Calculated properties

r²SCAN run on CsCoCrO4 (Pmmn) finished: maximum local spin moment = 2.380 Bohr magnetons
HSE run on SnCoO3 (R-3) finished: maximum local spin moment = 2.737 Bohr magnetons
mTASK run on NbCrSr2O6 (C2/m), opposite spins on successive (001) layers finished: maximum local spin moment = 2.971 Bohr magnetons
r²SCAN run on FePbIn2Cl6 (R-3), uniaxially strained by -2.4% along [11-20], zero transverse strain finished: maximum local spin moment = 3.443 Bohr magnetons
GGA-PBEsol run on Cs2FeBrF6 (I4/mmm), spins alternating (001) planes finished: maximum local spin moment = 4.045 Bohr magnetons, ΔE relative to the FM-initialized calculation = -2.91 meV per Fe atom
HSE run on Mo2InGaO8 (Imm2), +4.5% shear strain between [001] and [010] finished: maximum local spin moment = 1.059 Bohr magnetons
r2SCAN+SOC run on NiPb2F6 (P-3m1) finished: maximum local spin moment = 1.738 Bohr magnetons, largest absolute orbital contribution to an atom's magnetic moment = 0.088 Bohr magnetons
PBE+U run on Cs2KNi2F7 (I4/mmm) finished: maximum local spin moment = 1.830 Bohr magnetons
LDA run on FeCoC (P2/m), spins up-down-up-down finished: maximum local spin moment = 0.658 Bohr magnetons, ΔE vs. the FM-start solution = 40.98 meV per Fe atom
GGA-PBEsol run on SnAg2Mn (Fm-3m) finished: maximum local spin moment = 3.874 Bohr magnetons
HSE run on CrPd2Te4 (C2/m), moments aligned in the same direction finished: maximum local spin moment = 3.207 Bohr magnetons
r²SCAN run on CoPb2TeO6 (R-3), uniaxially strained by +3.6% along [0001], zero transverse strain finished: maximum local spin moment = 2.705 Bohr magnetons, E_strained − E_unstrained = 10.52 meV atom⁻¹, stress along the uniaxial loading direction (positive for tension) = 7.258 GPa [experimental value: CoPb2TeO6 (P21/c): ordered moment = 2.43 μB (for Co, at 5 K, by neutron diffraction, on a powder)]